Simulation summary

C7H4AgBrO3 (P21/c) was studied in HSE06, where its calculated layer band gap equals 4.08 eV.
The complex formed by a C-on-O substitution and a C-on-O substitution in bixbyite In$_{2}$O$_{3}$ was studied in r2SCAN (remark: a level of C_O–C_O may be missing), where its transition level above valence band (+4/+2) equals 0.58 eV.
Within r2SCAN+U+rVV10, Cr$_{2}$Cs$_{3}$Br$_{9}$(10$\bar{1}$0) surface (#194) (terminated by a half-occupied layer of Cs over Br) is found to have a moment within spheres of topmost atoms (Cr) of 2.86 μB.
Within r2SCAN with HSE06 band edges, a N-on-O substitution in V$_{2}$Mg$_{3}$O$_{8}$ (#166) (18h position, fractional coordinates 0.15, 0.85, 0.58) is found to have an emission width at 300 K (electron capture at charge 0) of 0.65 eV.
A neutral Bi vacancy in Bi4Si3O12 (I-43d) (Bi-rich) was studied in r2SCAN, where its unrelaxed formation energy equals 9.59 eV and its change of net moment equals 3 μB.
2H-AlAuO$_{2}$(10$\bar{1}$1) surface (terminated by O over Au (out of AuO) and Al, from the bulk band edges) was studied in r2SCAN, where its electron affinity equals 4.70 eV.
The (001) surface of Ca2MgSi2O7 (P-421m) (ending in half a plane of Ca over 2 O, from the bulk band edges) was studied in HSE06, where its electron affinity equals -1.42 eV.
Ge on C's site next to P on C's site in C (Fd-3m) was studied in HSE06, where its binding energy (positive if they attract) (Ge_C(0) + P_C(+1) → Ge_C–P_C(+1)) equals -1.94 eV and its binding energy (positive if they attract) (Ge_C(0) + P_C(0) → Ge_C–P_C(0)) equals -1.62 eV.
NbSiP(100) surface (#129) (terminated by a half-occupied layer of NbSiP over NbSiP) was studied in r2SCAN, where its surface energy equals 2.13 J/m².
MnTaS4 (P2/m) was studied in r2SCAN+rVV10, where its calculated band gap with spin-orbit coupling equals 0.00 eV.
VBeLa$_{3}$S$_{7}$(11$\bar{2}$0) surface (#173) (terminated by La over LaS$_{2}$) was studied in r2SCAN, where its outer atoms move out from slab middle (La) equals -0.44 Å.
Within r2SCAN, TmN(100) surface (#225) (terminated by TmN over TmN) is found to have a surface energy of 1.27 J/m².
Al on Sn's site in MgSnN2 (I-42d) was studied in r2SCAN with HSE06 band edges (remark: further charges may be stable), where its unpaired electrons (charge 0) equals 1 and its unpaired electrons (charge -1) equals 0.00.
A disordered solid solution of V$_{x}$Ti$_{1-x}$O$_{2}$ (x = 0.5) (#51) was studied in r2SCAN+U (remark: The cell didn't keep the structure that is given, since the atoms of one kind of site moved 0.16 Å together, so its values are those of a distorted form), where its mean lengths of the given structures bonds (V–O) equals 1.94 Å and its mean lengths of the given structures bonds (Ti–O) equals 1.96 Å.
V$_{6}$BaO$_{11}$ (#194) was studied in r2SCAN, where its net moment equals 0.56 μB per atom.
Within HSE06, Ti$_{3}$ZrSr$_{4}$O$_{12}$(001) surface (#123) (terminated by SrO over TiO$_{2}$, SrO, TiO$_{2}$, SrO and TiO$_{2}$, from the bulk band edges) is found to have an ionization potential of 4.47 eV.
Cu2ZnSnS4 (I-42m) was studied in r2SCAN, where its energy above hull equals 5 meV/atom, its cohesive energy equals 3.61 eV/atom, its density equals 4.60 g/cm³ and its formation energy with spin-orbit coupling equals -0.569 eV/atom. Experimentally, it has a density of 4.54 g/cm³ (kesterite, powder, measured density, not X-ray, direct density measurement). Experimentally, Cu2ZnSnS4 (I-4) has a formation enthalpy of -467.6 kJ/mol.
Within r2SCAN, Ru$_{2}$GdP$_{2}$(001) surface (#139) (terminated by a half-occupied layer of Gd over P) is found to have a work function of 2.58 eV.
Within r2SCAN, a disordered solid solution of Cd$_{x}$Mg$_{1-x}$SiAs$_{2}$ (x = 0.107) (#122) is found to have a volume of 23.4 Å³ per atom.
beta-Zr$_{2}$N$_{2}$S(10$\bar{1}$0) surface (terminated by a half-occupied layer of S over ZrN) was studied in r2SCAN, where its outer atoms move out from slab middle (S) equals 0.06 Å.
ScGaB$_{2}$O$_{6}$(01$\bar{1}$2) surface (#148) (terminated by BO over 2 O) was studied in r2SCAN, where its outer atoms move out from slab middle (O) equals -0.18 Å and its outer atoms move out from slab middle (B) equals -0.56 Å.
A N-on-Te substitution in AlZn$_{2}$AgTe$_{4}$ (#121) (under the most favorable growth conditions for the defect) was studied in r2SCAN+rVV10 with HSE06 band edges, where its formation energy with Fermi level at valence band top (charge 0) equals 4.09 eV and its formation energy with Fermi level at valence band top (charge -1) equals 4.14 eV.
A F-on-O substitution in NdOCl (#129) was studied in r2SCAN with HSE06 band edges (remark: 4f levels left out), where its transition level above valence band (+1/0) equals 5.62 eV and its transition level below conduction band (+1/0) equals 0.45 eV.
A Ba monovacancy in La$_{2}$BaO$_{4}$ (#227) was studied in HSE06, where its transition level above valence band (+2/+1) equals 0.33 eV, its transition level below conduction band (+2/+1) equals 4.50 eV, its transition level above valence band (+1/0) equals 1.16 eV, its transition level below conduction band (+1/0) equals 3.68 eV, its transition level above valence band (0/-2) equals 1.35 eV and its transition level below conduction band (0/-2) equals 3.49 eV.
Within r2SCAN+rVV10 with HSE06 band edges, antisite Zn on the Tm sublattice in ZnTmCsSe$_{3}$ (#63) is found to have a unpaired electrons outside 4f shells (charge +1) of 0.00, a unpaired electrons outside 4f shells (charge 0) of 1 and a unpaired electrons outside 4f shells (charge -1) of 0.00.
Within r2SCAN, the complex formed by a Sc-on-Hf substitution and an O monovacancy in ferroelectric orthorhombic HfO$_{2}$ is found to have a binding energy (positive if they attract) (Sc_Hf(0) + v_O(+2) → Sc_Hf–v_O(+2)) of 0.47 eV, a binding energy (positive if they attract) (Sc_Hf(-1) + v_O(+2) → Sc_Hf–v_O(+1)) of 0.77 eV, a binding energy (positive if they attract) (Sc_Hf(-1) + v_O(+1) → Sc_Hf–v_O(0)) of 0.47 eV, a binding energy (positive if they attract) (Sc_Hf(-1) + v_O(0) → Sc_Hf–v_O(-1)) of 0.03 eV and a binding energy (positive if they attract) (Sc_Hf(-1) + v_O(-2) → Sc_Hf–v_O(-3)) of -0.24 eV.
Within r2SCAN+rVV10 with HSE06 band edges, a Ge-on-As substitution in Mg$_{5}$Rb$_{2}$As$_{4}$ (#63) (8f position, fractional coordinates 0, 0.27, 0.1, synthesis conditions most favouring the defect) is found to have a formation energy with Fermi level in mid gap of 0.92 eV.
Within r2SCAN, the (10-2) surface of PrSc3(BO3)4 (C2/c) (ending in half a plane of B4O12 over PrSc3, from the bulk band edges) (remark: 4f levels left out) is found to have an ionization potential of 7.71 eV.
Within r2SCAN+rVV10 with HSE06 band edges, antisite Sb on the Te sublattice in Ga$_{4}$HgSb$_{4}$Te (#160) is found to have a transition level above valence band (0/-1) of 0.02 eV and a transition level below conduction band (0/-1) of 0.55 eV.
Within r2SCAN+rVV10, ZrTl$_{2}$SeS$_{2}$ (#11) is found to have a nearest neighbours (Zr–S) of 2.56 Å, a nearest neighbours (Zr–Se) of 2.63 Å and a nearest neighbours (Tl–Se) of 3.06 Å.
A N-on-S substitution in GaMg$_{2}$CuS$_{4}$ (#121) was studied in DD-RSH-CAM (remark: further charges may be stable), where its transition level above valence band (0/-1) equals 2.35 eV and its transition level below conduction band (0/-1) equals 1.60 eV.
Within r2SCAN, ScBiBa$_{2}$O$_{6}$(311) surface (#225) (terminated by a half-occupied layer of Bi over BaO$_{3}$) is found to have an outer atoms move out from slab middle (Bi) of 0.02 Å.